DFT results

* SrMgAuAg (R3m): LAK volume per atom 26.6 Å^3/atom
* LaAu₂ZnAl (I4̄m2, No. 119): MS-B86bl volume per atom 20.9 Å^3/atom
* CoAuIn₄ (P4/mmm, No. 123): r2SCAN volume per atom 21.4 Å^3/atom
* TiRh₇ (Fm3̄m, No. 225): MACE-MPA-0 (machine-learned potential) volume per atom 14.3 Å^3/atom
* BaSiP2O8 (C2/m), at 3 GPa: MACE-MPA-0 (machine-learned potential) volume per atom 12.5 Å^3/atom
* Ru₅Rh₃ (Amm2, No. 38): HSEsol volume per atom 13.0 Å^3/atom
* ordered Ge₀.₇₅Sn₀.₂₅C (P6̄m2, No. 187): r²SCAN+rVV10 volume per atom 16.6 Å^3/atom
* Ca₂IrNi (R3m, No. 160): rVV10 volume per atom 26.9 Å^3/atom
* LiCuInAlSe₄ (I4̄, No. 82): HISS volume per atom 23.6 Å^3/atom
* ZnNi4AlP (P4/mmm): r2SCAN volume per atom 11.7 Å^3/atom
* Al₃As₂Sb (I4̄m2, No. 119), under biaxial strain of +0.75% in the (110) plane: PET-OMat-S+D3(BJ) (machine-learned potential) volume per atom 25.0 Å^3/atom
* ordered PbSnS₁.₅Te₀.₅ (Pmmm, No. 47): r2SCAN volume per atom 27.6 Å^3/atom
* YNiLiSi₂ (I4̄m2, No. 119): LAK volume per atom 15.9 Å^3/atom
* ZrVP (I4/mmm, No. 139): r2SCAN volume per atom 15.4 Å^3/atom; vs measured: ZrVP (Pnma): volume = 15.39 Å³/atom (diffraction)
* CaCu₄Sb₂ (R3̄m, No. 166): r2SCAN volume per atom 18.3 Å^3/atom
* InGa₃N₃As (P3m1, No. 156): LDA volume per atom 14.7 Å^3/atom
* blue gold (AuIn₂), under biaxial strain of +1% in the (110) plane: r²SCAN-L volume per atom 24.9 Å^3/atom; vs measured: unstrained AuIn2 (Fm-3m): volume = 22.91 Å³/atom (diffraction)
* SnSi₂C₃ (Imm2, No. 44): PBEsol volume per atom 12.0 Å^3/atom
* In5GaAs6 (P3m1): PBEsol volume per atom 27.3 Å^3/atom
* Ag₂GaAl₂ (P2/m, No. 10): PBEsol volume per atom 17.3 Å^3/atom
* CsRb₂BiF₆ (R3, No. 146), under biaxial strain of +0.5% in the (0001) plane: PBEsol volume per atom 23.4 Å^3/atom
* B₇N₄Sb₃ (I4̄m2, No. 119): r2SCAN volume per atom 11.1 Å^3/atom
* Li₂Zn₃Al (R3̄m, No. 166): vdW-DF-cx volume per atom 15.9 Å^3/atom
* BaPdH₆ (R3̄m, No. 166): PBEsol+SOC volume per atom 11.3 Å^3/atom